DFT results

NiCo2Ir12 (space group I4/m), +0.8% biaxial strain in the (001) plane by DFT-PBEsol => unit-cell parameter a 6.013 Å, c lattice constant 11.22 Å, density ρ 20.33 g/cm3, ⟨dNN⟩ 2.649 Å, distance from iridium to the closest atom in its first coordination shell 2.644 Å, longest center-to-vertex distance in the Ir coordination polyhedron 2.736 Å
Al6N5As (space group R3), +0.5% biaxial strain in the (0001) plane by hybrid DFT (HSE06) => unit-cell parameter a 5.657 Å, c lattice constant 15.62 Å, density ρ 3.531 g/cm3, ⟨dNN⟩ 1.946 Å, distance from arsenic to the closest atom in its first coordination shell 2.284 Å, longest center-to-vertex distance in the As coordination polyhedron 2.297 Å
AlGa6AsSb6 (space group R3m), at 2 GPa by DFT (r2SCAN) => unit-cell parameter a 4.253 Å, c lattice constant 72.88 Å, density ρ 5.459 g/cm3, ⟨dNN⟩ 2.585 Å, distance from arsenic to the closest atom in its first coordination shell 2.438 Å, longest center-to-vertex distance in the As coordination polyhedron 2.553 Å
C5H4N2Se2 (space group P2_1/m), at 0.5 GPa by r2SCAN+D3(BJ) => unit-cell parameter a 6.701 Å, length of lattice vector b 5.592 Å, c lattice constant 8.179 Å, density ρ 2.781 g/cm3, ⟨dNN⟩ 1.258 Å, distance from selenium to the closest atom in its first coordination shell 1.849 Å
α-Cu2BaSe2, -1.2% biaxial strain in the (001) plane by DFT (r2SCAN) => unit-cell parameter a 9.472 Å, length of lattice vector b 4.146 Å, c lattice constant 10.88 Å, density ρ 6.568 g/cm3, ⟨dNN⟩ 2.610 Å, distance from copper to the closest atom in its first coordination shell 2.430 Å [experiment: Cu2BaSe2 (Pnma): a = 9.575, b = 4.202, c = 10.755 Å (295 K, powder XRD, on the paper's own axes)]
Pd10SeS7 (space group P1), +1% uniaxial strain along [010] by DFT (r2SCAN) => unit-cell parameter a 4.437 Å, length of lattice vector b 6.558 Å, c lattice constant 10.83 Å, density ρ 7.376 g/cm3, ⟨dNN⟩ 2.350 Å, distance from palladium to the closest atom in its first coordination shell 2.321 Å
GeSSe (space group P2) by r2SCAN+D3(BJ) => unit-cell parameter a 3.514 Å, length of lattice vector b 5.719 Å, c lattice constant 3.620 Å, density ρ 4.193 g/cm3, ⟨dNN⟩ 2.287 Å, β angle of the conventional unit cell 90.02 degrees [experiment: GeSSe (α): density 4 g/cm³]
CoRhSr2Si2 (space group P-4m2), +1.2% biaxial strain in the (001) plane by DFT (r2SCAN) => unit-cell parameter a 4.033 Å, c lattice constant 8.950 Å, density ρ 4.487 g/cm3, ⟨dNN⟩ 2.631 Å, distance from strontium to the closest atom in its first coordination shell 3.234 Å, longest center-to-vertex distance in the Sr coordination polyhedron 3.364 Å
C2HCl5 (space group Pnma) by HSE06+D3 => unit-cell parameter a 10.62 Å, length of lattice vector b 10.86 Å, c lattice constant 6.344 Å, density ρ 1.837 g/cm3, ⟨dNN⟩ 1.563 Å, distance from carbon to the closest atom in its first coordination shell 1.089 Å
C14H16N2O6 (space group P-1), at 2 GPa by r2SCAN+D3(BJ) => unit-cell parameter a 3.891 Å, length of lattice vector b 8.496 Å, c lattice constant 9.091 Å, density ρ 1.748 g/cm3, ⟨dNN⟩ 1.171 Å, distance from hydrogen to the closest atom in its first coordination shell 1.006 Å
Fe3Cr (space group R-3m) by DFT-PBEsol => unit-cell parameter a 7.900 Å, c lattice constant 2.421 Å, density ρ 8.356 g/cm3, ⟨dNN⟩ 2.419 Å, shortest interatomic distance involving Fe 2.419 Å
La6PAs5 (space group C2/m) by DFT (r2SCAN) => unit-cell parameter a 7.564 Å, length of lattice vector b 13.10 Å, c lattice constant 7.563 Å, density ρ 5.825 g/cm3, ⟨dNN⟩ 3.071 Å, β angle of the conventional unit cell 109.5 degrees
ZrAl2BaO6 (space group P2_1/c) by DFT (r2SCAN) => unit-cell parameter a 5.518 Å, length of lattice vector b 5.199 Å, c lattice constant 10.54 Å, density ρ 4.600 g/cm3, ⟨dNN⟩ 1.869 Å, β angle of the conventional unit cell 115.4 degrees
LiH4PCO3 (space group P2_1/c), +2.4% uniaxial strain along [010] by r2SCAN+D3(BJ) => unit-cell parameter a 9.120 Å, length of lattice vector b 4.671 Å, c lattice constant 9.158 Å, density ρ 1.748 g/cm3, ⟨dNN⟩ 1.278 Å, distance from hydrogen to the closest atom in its first coordination shell 0.993 Å [experiment: LiH4PCO3 (P21/c): a = 9.267, b = 4.604, c = 9.384 Å (single crystal, 85 K, single-crystal X-ray diffraction, on the paper's own axes)]
Ag2BaAs2 (space group I4/mmm) by DFT (r2SCAN) => unit-cell parameter a 4.572 Å, c lattice constant 11.26 Å, density ρ 7.099 g/cm3, ⟨dNN⟩ 2.835 Å, distance from silver to the closest atom in its first coordination shell 2.740 Å, longest center-to-vertex distance in the Ag coordination polyhedron 2.740 Å [experiment: a = 4.603, c = 10.867 Å (single crystal, 295 K, single-crystal and powder X-ray diffraction)]
chalcopyrite zinc tin antimonide, -2% biaxial strain in the (110) plane by hybrid DFT (HSE06) => unit-cell parameter a 6.302 Å, c lattice constant 12.43 Å, density ρ 5.755 g/cm3, ⟨dNN⟩ 2.666 Å, distance from tin to the closest atom in its first coordination shell 2.793 Å, longest center-to-vertex distance in the Sn coordination polyhedron 2.813 Å [experiment: unstrained ZnSnSb2 (chalcopyrite, I-42d): a = 6.273, c = 12.546 Å (298 K), density 5.752 g/cm³ (X-ray)]
AuCuNi5Ir (space group Immm) by DFT-PBEsol => unit-cell parameter a 5.105 Å, length of lattice vector b 5.245 Å, c lattice constant 7.096 Å, density ρ 13.04 g/cm3, ⟨dNN⟩ 2.549 Å
C6H8P2O4S (space group P2_1/m) by HSE06+D3 (remark: doubtful: two programs disagree under rVV10) => unit-cell parameter a 6.998 Å, length of lattice vector b 6.634 Å
MnZrO4 (space group P2_1/c), at 3 GPa by DFT (r2SCAN) => unit-cell parameter a 5.473 Å, length of lattice vector b 4.656 Å, c lattice constant 5.470 Å, density ρ 5.380 g/cm3, ⟨dNN⟩ 1.915 Å, distance from oxygen to the closest atom in its first coordination shell 1.857 Å
1T-TiTe2 (space group P-3m1), -3% biaxial strain in the (11-20) plane by r2SCAN+D3(BJ) => unit-cell parameter a 3.705 Å, c lattice constant 6.361 Å, density ρ 6.513 g/cm3, ⟨dNN⟩ 2.723 Å, distance from titanium to the closest atom in its first coordination shell 2.723 Å, longest center-to-vertex distance in the Ti coordination polyhedron 2.757 Å [experiment: unstrained TiTe2 (CdI2 type (C6), P-3m1): a = 3.77, c = 6.51 Å; unstrained TiTe2 (CdI2 type, P-3m1): density 6.26 g/cm³ (X-ray diffraction)]
Mn5Te4 (space group I4/m), no spin by DFT (r2SCAN) => unit-cell parameter a 9.274 Å, c lattice constant 3.759 Å, density ρ 8.064 g/cm3, ⟨dNN⟩ 2.523 Å
CuCoW2Nb4 (space group R-3m) by DFT (r2SCAN) => unit-cell parameter a 4.490 Å, c lattice constant 22.02 Å, density ρ 11.17 g/cm3, ⟨dNN⟩ 2.731 Å
TiCo5 (space group Cm), -0.75% biaxial strain in the (010) plane by DFT-PBEsol => unit-cell parameter a 9.047 Å, length of lattice vector b 2.564 Å, c lattice constant 5.827 Å, density ρ 8.723 g/cm3, ⟨dNN⟩ 2.407 Å, distance from titanium to the closest atom in its first coordination shell 2.437 Å
CuFeSr2O4 (space group C2/m), at 3 GPa by hybrid DFT (HSE06) => unit-cell parameter a 15.46 Å, length of lattice vector b 3.539 Å, c lattice constant 8.519 Å, density ρ 5.112 g/cm3, ⟨dNN⟩ 1.966 Å, distance from oxygen to the closest atom in its first coordination shell 1.790 Å
chalcopyrite silver aluminum selenide, +0.5% uniaxial strain along [001] by hybrid DFT (HSE06) => unit-cell parameter a 5.995 Å, c lattice constant 11.03 Å, density ρ 4.908 g/cm3, ⟨dNN⟩ 2.466 Å, distance from selenium to the closest atom in its first coordination shell 2.398 Å, longest center-to-vertex distance in the Se coordination polyhedron 2.672 Å [experiment: unstrained AgAlSe2 (chalcopyrite, I-42d): a = 5.968, c = 10.77 Å (298 K), density 5.07 g/cm³ (X-ray)]
Nb16TiTa (space group C2/m) by DFT (r2SCAN) => unit-cell parameter a 10.44 Å, length of lattice vector b 9.901 Å, c lattice constant 6.595 Å, density ρ 8.817 g/cm3, ⟨dNN⟩ 2.843 Å, β angle of the conventional unit cell 108.6 degrees
NiSr3N2O (space group P4/mmm), +0.75% biaxial strain in the (001) plane by DFT (r2SCAN) => unit-cell parameter a 3.808 Å, c lattice constant 8.777 Å, density ρ 4.769 g/cm3, ⟨dNN⟩ 2.209 Å, distance from nitrogen to the closest atom in its first coordination shell 1.748 Å, longest center-to-vertex distance in the N coordination polyhedron 1.748 Å
defect chalcopyrite HgGa2Se4 (space group I-4), +1% uniaxial strain along [001] by DFT (r2SCAN) => unit-cell parameter a 5.788 Å, c lattice constant 10.96 Å, density ρ 5.936 g/cm3, ⟨dNN⟩ 2.461 Å, distance from mercury to the closest atom in its first coordination shell 2.676 Å, longest center-to-vertex distance in the Hg coordination polyhedron 2.676 Å [experiment: unstrained HgGa2Se4 (defect chalcopyrite, I-4): a = 5.715, c = 10.78 Å (298 K); unstrained HgGa2Se4 (tetragonal, I-4): density 6.185 g/cm³ (X-ray density)]
Ag2LiPt9 (space group P-3m1), +0.8% biaxial strain in the (0001) plane by DFT (r2SCAN) => unit-cell parameter a 5.606 Å, c lattice constant 6.779 Å, density ρ 17.81 g/cm3, ⟨dNN⟩ 2.748 Å, distance from platinum to the closest atom in its first coordination shell 2.731 Å, longest center-to-vertex distance in the Pt coordination polyhedron 2.844 Å
Cd2KF5 (space group Immm) by DFT (r2SCAN) => unit-cell parameter a 3.486 Å, length of lattice vector b 5.692 Å, c lattice constant 11.85 Å, density ρ 5.070 g/cm3, ⟨dNN⟩ 2.324 Å
CoAgCu3 (space group R3m), -2% biaxial strain in the (0001) plane by DFT (r2SCAN) => unit-cell parameter a 2.563 Å, c lattice constant 32.62 Å, density ρ 9.591 g/cm3, ⟨dNN⟩ 2.537 Å, distance from cobalt to the closest atom in its first coordination shell 2.534 Å, longest center-to-vertex distance in the Co coordination polyhedron 2.563 Å
FeNb4Ta3 (space group P4/mmm), spins ferromagnetic by DFT-PBEsol => unit-cell parameter a 3.210 Å, c lattice constant 12.91 Å, density ρ 12.11 g/cm3, ⟨dNN⟩ 2.763 Å